Calculated properties

Within optB86b-vdW, chalcopyrite cadmium tin diphosphide in I4̄2d, #122 is found to have a lattice parameter along the a axis of 5.935 Å and a unit-cell edge length c of 11.634 Å. Experimentally, it has a = 5.9, c = 11.52 Å.